- Ca₂H₅Rh [P4/nmm]: an optimally tuned hybrid with spin-orbit coupling computed band gap Eg 1.6 eV
- Rb3NaO [Pm-3m]: r²SCAN computed band gap Eg 0.3 eV
- hexagonal yttrium oxysulfide [P3̄m1]: HSE06 computed band gap Eg 4.2 eV; vs experimental value: band gap = 4.7 eV
- RbK5Na4Lu14O26 [Pm]: r²SCANh computed band gap Eg 5.0 eV
- BaFeH8 [I-4m2]: HSE06 computed band gap Eg 4.2 eV
- brownmillerite GaO₅ScSr₂: HSE06 computed band gap Eg 4.5 eV
- Sb₂Sn₅Te₈ [P3̄m1]: HSE06 computed band gap Eg 0.0 eV
- La3Nb2N6 [I4/mmm]: r²SCAN computed band gap Eg 0.0 eV
- CuMg2BSe4 [Pc]: HSE06 computed band gap Eg 2.8 eV
- CoH₆K₄ [Im3̄m]: r²SCAN computed band gap Eg 0.0 eV
- K7Si3C32F21 [P1]: r²SCAN+rVV10 computed band gap Eg 0.2 eV
- Ca₄Cl₂NP [R3̄m]: r²SCAN+rVV10 computed band gap Eg 1.2 eV
- Ba₃P₁₄ [C2]: HSE06 computed band gap Eg 2.1 eV
- CaFeN [P42/mmc]: r²SCAN computed band gap Eg 0.0 eV
- lead chloride iodide [P4/nmm]: HSE06 computed band gap Eg 3.5 eV
- AuLaO₅Se [P1̄]: r²SCAN+rVV10 computed band gap Eg 1.9 eV
- CrFeO₃ [R3̄]: r²SCAN+rVV10 computed band gap Eg 0.9 eV; vs experimental value: CrFeO3 (alloy, R-3c): band gap = 1.67 eV (diffuse reflectance at room temperature)
- gadolinium diboride [Fd3̄m]: r²SCAN computed band gap Eg 0.0 eV
- VTeI [F-43m]: r²SCAN computed band gap Eg 0.4 eV
- actinium oxychloride [P4/nmm]: HSE06 computed band gap Eg 5.7 eV
- In₂Se₄Sr [I422]: HSE06 computed band gap Eg 2.6 eV
- B₂Li₄Mg₃ [P6̄m2], spin polarisation off: r²SCAN computed band gap Eg 0.0 eV
- potassium vanadium trifluoride [R3̄m]: r²SCAN+U computed band gap Eg 2.6 eV
- AlRh₂Sc [Fm3̄m]: HSE06 computed band gap Eg 0.0 eV
- ClIPd [Pc]: HSE06 computed band gap Eg 1.4 eV
- Cs3As2Cl9 [P-3m1]: HSE06 computed band gap Eg 3.2 eV
- MgRh2H5 [I4mm]: r²SCAN computed band gap Eg 0.0 eV
- CaH₄Li₂ [Cmmm]: r²SCAN computed band gap Eg 1.0 eV
- Li₅LuNd₄S₈Se₂ [R3̄m]: r²SCAN (remark: 4f levels left out) computed band gap Eg 1.7 eV
- CuAl2PN4 [I-42m]: HSE06 computed band gap Eg 3.0 eV
- Li2GeO3 [C2/m]: r²SCAN0 computed band gap Eg 8.1 eV; vs experimental value: Li2GeO3 (Cmc21): optical gap = 6.0 eV
- CoGe₃Ni₃Sb [Pm], spin polarisation off: r²SCAN computed band gap Eg 0.0 eV